First-principles data

Q: What does DFT (PBE) give for NiFe (space group #129) ((110) biaxial strain, ε = -1%) (remark: doubtful)?
A: The shortest Fe nearest-neighbour distance is 2.488 angstrom.

Q: What does B3LYP give for ZrSiO4 (space group #216)?
A: The theoretical Eg is 6.64 eV.
Experimentally, ZrSiO4 (body-centred tetragonal, I41/amd) has a band gap of 6.5 eV (approximate experimental value).

Task: estimate the DFT (PBE) result for Hf4Zr3Sn (space group #25) (uniaxially strained by -1.5% along [010], zero transverse strain).
Answer: electronic density of states near the Fermi level (within about 0.2 eV) 0.897 states/eV per atom, strain energy 2.977 meV atom⁻¹ and σ_uniaxial (tensile > 0) -2.936 GPa

Q: What does DFT (PBE) give for Pb2ZrHfO6 (space group #25)?
A: The theoretical Eg is 2.19 eV.

Task: estimate the revPBE+D3(BJ)-ATM result for ScSbO4 (space group #82).
Answer: frequency of the lowest Γ-point optical mode (negative values denote imaginary frequencies) 85.91 cm-1

Task: estimate the DFT (PBE) result for PdNiSi2 (space group #26).
Answer: V/N 13.6 A^3/atom

Task: estimate the PET-MAD-S 1.6 (machine-learned potential) result for LiAg3Cl4 (space group C2/m) (-1.5% biaxial strain in the (001) plane).
Answer: strain energy 1.387 meV atom⁻¹ and mean in-plane stress σ∥ (positive = tensile) -0.724 GPa

Task: estimate the PBE+D3(BJ) result for Pt4S5Se3 (space group Pm).
Answer: V/N 18.3 A^3/atom

Task: estimate the GLLB-SC result for Ge2STe (space group #8) ((001) biaxial strain, ε = -1%).
Answer: hole effective mass (harmonic mean over directions) 0.376 mₑ

Q: What does DFT (PBEsol) give for Cd2STe (space group #12) (remark: doubtful)?
A: The electronic density of states near the Fermi level (within about 0.4 eV) is 0.204 states/eV per atom.

Q: What does r2SCAN+D3(BJ) give for K2ClBr (space group R-3m) (-0.5% biaxial strain in the (0001) plane) (remark: doubtful)?
A: The hole effective mass (harmonic mean over directions) is 1.738 mₑ.

Q: What does PBE+D3(BJ) give for TiSiS2 (space group #25) (+1.5% [100] uniaxial strain)?
A: The total DOS at the Fermi energy is 0.193 states/eV per atom, the mean carrier speed at the Fermi energy is 4.305 10⁵ m/s, the strain energy is 1.387 meV atom⁻¹ and the σ_uniaxial (tensile > 0) is 1.698 GPa.

Task: estimate the DFT (PBEsol) result for B1 PbSe.
Answer: V/N 28.3 A^3/atom
As measured, PbSe (Fm-3m) has a volume of 28.45 Å³/atom (120 K, diffraction).

Q: What does WC give for CoNi3B2 (space group #42) (uniaxially strained by +2% along [001], zero transverse strain)?
A: The net magnetization is 0.14 Bohr magnetons per atom.

Q: What does DFT (PBE) give for TiPtSi (space group #62)?
A: The V/N is 15.0 A^3/atom.

Task: estimate the r2SCAN+rVV10 result for SiGe (space group #187) ((10-10) biaxial strain, ε = +0.8%).
Answer: theoretical lowest direct band-gap energy E_dir 0.418 eV

Q: What does DFT-LDA give for MoPb2 (space group P6222)?
A: The crystallographic density Dx is 13.44 g/cm^3, the mean NN distance is 2.929 angstrom, the lattice constant a is 5.403 angstrom, the c is 7.482 angstrom and the ⟨d⟩ from the Pb site to its 10 NNs is 3.051 angstrom.

Task: estimate the PET-MAD-S 1.6+D3(BJ) (machine-learned potential) result for CaZnSSe (space group P3m1).
Answer: E_f -1.43 eV per atom

Task: estimate the PET-OMat-S (machine-learned potential) result for TiO2(B) (space group C2/m) (-1.6% biaxial strain in the (001) plane).
Answer: V/N 12.0 A^3/atom
In experiments on unstrained TiO2 (P42/mnm), the volume is 10.41 Å³/atom (diffraction).

Q: What does PET-OMAD-S (machine-learned potential) give for Ge3Sn3N8 (space group R3)?
A: The Hill shear modulus is 51.87 GPa, the Young's modulus (Voigt–Reuss–Hill average) is 137.1 GPa, the second-order elastic constant C11 is 204.7 GPa, the second-order elastic constant C12 is 81.37 GPa, the second-order elastic constant C13 is 77.60 GPa and the second-order elastic constant C33 is 277.6 GPa.

Task: estimate the DFT (PBE) result for wurtzite ZnO (space group P63mc) (+0.8% uniaxial strain along [1-100]).
Answer: strain energy 0.308 meV atom⁻¹ and σ_uniaxial (tensile > 0) 0.950 GPa

Q: What does EAM (force field) give for FePd6Au (space group #123)?
A: The frequency of the lowest Γ-point optical mode (negative values denote imaginary frequencies) is 86.84 cm-1.

Task: estimate the SevenNet-0+D3(BJ) (machine-learned potential) result for Al4TeSeS2 (space group #156).
Answer: Hill shear modulus 11.89 GPa, Young's modulus (Voigt–Reuss–Hill average) 30.89 GPa, second-order elastic constant C11 51.34 GPa, second-order elastic constant C12 16.42 GPa, second-order elastic constant C13 12.50 GPa and second-order elastic constant C33 45.52 GPa

Q: What does HSE06@PBE give for W2S3Se (space group #25) (+2% [001] uniaxial strain)?
A: The theoretical lowest direct band-gap energy E_dir is 1.746 eV.